Simulation summary

Formula; Space group; System; lab value; Theory; Remark; Result
monoclinic HgMgSe2; Cm, #8; -; -; HSE; -; "volumetric mass density 5.702 g/cm³; nearest-neighbor distance averaged over all atoms 2.604 Å"
Hf3WO8; P-4m2; -; -; r²SCAN; -; "volumetric mass density 10.98 g/cm³; nearest-neighbor distance averaged over all atoms 2.057 Å; cell parameter a 3.556 Å; cell length c 10.13 Å; mean distance d_avg of the 4 nearest atoms from the W site 2.036 Å"
tetragonal Al5CoNi4; P4/mmm, #123; -; -; r²SCAN; -; "volumetric mass density 6.114 g/cm³; nearest-neighbor distance averaged over all atoms 2.470 Å; cell parameter a 2.845 Å; cell length c 14.38 Å; average distance from the Ni site to its first coordination shell 2.579 Å"
monoclinic SnZr2SSe5; Cm, #8; -; -; r²SCAN+D3(BJ); -; "volumetric mass density 5.229 g/cm³; nearest-neighbor distance averaged over all atoms 2.633 Å; cell parameter a 6.578 Å; b 11.33 Å; cell length c 6.204 Å; conventional unit cell angle β 90.52 degrees"
tetragonal Fe2CsP2; I4/mmm, #139; -; -; GGA-PBEsol; -; "volumetric mass density 5.171 g/cm³; nearest-neighbor distance averaged over all atoms 2.448 Å; cell parameter a 3.763 Å; cell length c 13.90 Å; mean distance d_avg of the 4 nearest atoms from the P site 2.163 Å"
tetragonal CrCs3O8; I-42m, #121; -; -; GGA-PBEsol; -; "volumetric mass density 4.536 g/cm³; nearest-neighbor distance averaged over all atoms 1.849 Å; cell parameter a 7.254 Å; cell length c 8.053 Å; average distance from the Cs site to its first coordination shell 3.160 Å"
tetragonal magnesium orthotitanate; I-42d, #122; -; Mg2TiO4 (cubic, Fd-3m): density = 3520 kg/m³, or 3.52 g/cm³; GGA-PBEsol; -; "volumetric mass density 3.018 g/cm³; nearest-neighbor distance averaged over all atoms 1.864 Å; cell parameter a 7.130 Å; cell length c 6.947 Å; mean distance d_avg of the 4 nearest atoms from the Ti site 1.822 Å"
thortveitite-type indium germanate; -; -; a = 6.647, b = 8.773, c = 4.918 Å (300 K, X-ray diffraction, on the paper's own axes); r²SCAN; -; "volumetric mass density 5.637 g/cm³; nearest-neighbor distance averaged over all atoms 1.818 Å; cell parameter a 6.704 Å; b 8.840 Å; cell length c 4.956 Å; conventional unit cell angle β 102.4 degrees"
CdSnP2; P-4m2; -; CdSnP2 (chalcopyrite, I-42d): density = 4.853 g/cm³ (X-ray); r²SCAN; -; "volumetric mass density 4.779 g/cm³; nearest-neighbor distance averaged over all atoms 2.544 Å"
monoclinic C7H8N4O; P2_1, #4; -; -; r²SCAN+D3(BJ); -; "volumetric mass density 1.487 g/cm³; nearest-neighbor distance averaged over all atoms 1.161 Å; b 5.075 Å; cell length c 17.09 Å; average distance from the O site to its first coordination shell 1.240 Å"
orthorhombic WAs; Pnma, #62; -; -; r²SCAN; -; "volumetric mass density 13.16 g/cm³; nearest-neighbor distance averaged over all atoms 2.552 Å; cell parameter a 6.112 Å; b 3.396 Å; cell length c 6.292 Å; mean distance d_avg of the 8 nearest atoms from the As site 2.700 Å"
trigonal Ir2NiSi2; P-3m1, #164; -; -; GGA-PBEsol; -; "volumetric mass density 12.45 g/cm³; nearest-neighbor distance averaged over all atoms 2.380 Å; cell parameter a 3.924 Å; cell length c 4.994 Å; mean distance d_avg of the 6 nearest atoms from the Ni site 2.443 Å"
monoclinic Ag2InSb; P2_1/m, #11; -; -; r²SCAN; -; "volumetric mass density 8.503 g/cm³; nearest-neighbor distance averaged over all atoms 2.909 Å; cell parameter a 6.236 Å; b 3.359 Å; cell length c 8.673 Å; conventional unit cell angle β 103.5 degrees"
Sr2FeMoO6; P4/mmm; P4/mmm order with 67% unlike pairs; Sr2FeMoO6 (double perovskite, P4/mmm): density = 5714 kg/m³, or 5.714 g/cm³; r²SCAN; doubtful; "volumetric mass density 5.673 g/cm³; nearest-neighbor distance averaged over all atoms 2.113 Å"
GdGa2Sb; P4/mmm; -; -; GGA-PBEsol; -; "volumetric mass density 8.137 g/cm³; nearest-neighbor distance averaged over all atoms 3.099 Å; cell parameter a 4.449 Å; cell length c 4.315 Å; mean distance d_avg of the 12 nearest atoms from the Gd site 3.114 Å"
tetragonal Pt2Y2O5; P4_2/m, #84; -; -; GGA-PBEsol; -; "volumetric mass density 9.663 g/cm³; nearest-neighbor distance averaged over all atoms 2.077 Å; cell parameter a 6.422 Å; cell length c 5.400 Å; mean distance d_avg of the 4 nearest atoms from the Pt site 2.020 Å"
BeCd3SeTe3; Amm2; -; -; HSE; -; "volumetric mass density 5.557 g/cm³; nearest-neighbor distance averaged over all atoms 2.562 Å; cell parameter a 4.373 Å; b 8.802 Å; cell length c 12.55 Å; mean distance d_avg of the 4 nearest atoms from the Be site 2.510 Å"
SrPd3B; Imma; -; -; r²SCAN; -; "volumetric mass density 7.601 g/cm³; nearest-neighbor distance averaged over all atoms 2.389 Å; cell parameter a 5.455 Å; b 7.322 Å; cell length c 9.140 Å; mean distance d_avg of the 2 nearest atoms from the Pd site 2.194 Å"
tetragonal RuV5; P4/mmm, #123; -; -; r²SCAN; -; "volumetric mass density 7.445 g/cm³; nearest-neighbor distance averaged over all atoms 2.577 Å; cell parameter a 2.973 Å; cell length c 8.980 Å; average distance from the V site to its first coordination shell 2.671 Å"
cubic Sc6Mg2O; Fm-3m, #225; ε_biax = -4.5% in the (110) plane; -; r²SCAN; -; "volumetric mass density 3.153 g/cm³; nearest-neighbor distance averaged over all atoms 2.389 Å; minimum first-shell distance around Mg 3.071 Å; longest center-to-vertex distance in the Mg coordination polyhedron 3.300 Å; εzz (z normal to the (110) plane) 2.604 %"
C13H17Br2N5O2Pt; P-1; -; -; rVV10; -; "volumetric mass density 2.374 g/cm³; nearest-neighbor distance averaged over all atoms 1.210 Å; cell parameter a 6.870 Å; b 11.69 Å; cell length c 12.15 Å; average distance from the Br site to its first coordination shell 2.499 Å"
monoclinic CuMnSi; Cm, #8; -; -; GGA-PBEsol; doubtful; "volumetric mass density 7.105 g/cm³; nearest-neighbor distance averaged over all atoms 2.383 Å; cell parameter a 11.21 Å; b 3.547 Å; cell length c 7.908 Å; conventional unit cell angle β 119.4 degrees"
tetragonal HfBa2GeO6; P4/mmm, #123; -; -; HSE; -; "volumetric mass density 7.915 g/cm³; nearest-neighbor distance averaged over all atoms 2.133 Å; cell parameter a 5.634 Å; cell length c 4.110 Å; mean distance d_avg of the 6 nearest atoms from the Hf site 2.070 Å"
cubic PtCo4Mo; F-43m, #216; -; -; GGA-PBEsol; -; "volumetric mass density 12.56 g/cm³; nearest-neighbor distance averaged over all atoms 2.440 Å; cell parameter a 6.532 Å; mean distance d_avg of the 16 nearest atoms from the Mo site 2.738 Å"
triclinic Zn3P2O8; P-1, #2; -; Zn3P2O8 (monoclinic, C2/c): density = 3.83 g/cm³; r²SCAN; -; "volumetric mass density 4.409 g/cm³; nearest-neighbor distance averaged over all atoms 1.636 Å; cell parameter a 4.938 Å; b 5.146 Å; cell length c 6.500 Å; mean distance d_avg of the 4 nearest atoms from the Zn site 2.016 Å"
rhombohedral Sc2S2Se; R3m, #160; -; -; rev-vdW-DF2; -; "volumetric mass density 3.548 g/cm³; nearest-neighbor distance averaged over all atoms 2.572 Å; cell parameter a 3.738 Å; cell length c 27.03 Å; mean distance d_avg of the 6 nearest atoms from the Sc site 2.631 Å"
orthorhombic Cd3SSeTe; Imm2, #44; -; -; GGA-PBEsol; -; "volumetric mass density 5.515 g/cm³; nearest-neighbor distance averaged over all atoms 2.624 Å; cell parameter a 4.355 Å; b 4.356 Å; cell length c 18.28 Å; mean distance d_avg of the 4 nearest atoms from the Cd site 2.661 Å"
orthorhombic PtPd7Co; Imm2, #44; AFM stacking of FM (110) layers; -; GGA-PBEsol; -; "volumetric mass density 12.97 g/cm³; nearest-neighbor distance averaged over all atoms 2.676 Å"
monoclinic Pb2In8AsP3; Pm, #6; -; -; r²SCAN; -; "volumetric mass density 7.082 g/cm³; nearest-neighbor distance averaged over all atoms 2.802 Å; cell parameter a 6.866 Å; b 3.968 Å; cell length c 13.11 Å; conventional unit cell angle β 99.89 degrees"
AuIn2Bi; R3m; -; -; r²SCAN; -; "volumetric mass density 9.850 g/cm³; nearest-neighbor distance averaged over all atoms 2.903 Å; cell parameter a 4.345 Å; cell length c 19.66 Å; mean distance d_avg of the 7 nearest atoms from the Au site 2.886 Å"
α-cobalt; P6_3/mmc, #194; -; density = 8.92 g/cm³ (hexagonal), a = 2.51, c = 4.068 Å (hcp, 298 K); r²SCAN; -; "volumetric mass density 9.225 g/cm³; nearest-neighbor distance averaged over all atoms 2.464 Å; cell parameter a 2.469 Å; cell length c 4.020 Å; shortest Co nearest-neighbor distance 2.464 Å"
cubic NbCoBa2O6; Fm-3m, #225; -; -; HSE; -; "volumetric mass density 6.985 g/cm³; nearest-neighbor distance averaged over all atoms 2.138 Å; cell parameter a 7.920 Å; mean distance d_avg of the 12 nearest atoms from the Ba site 2.800 Å"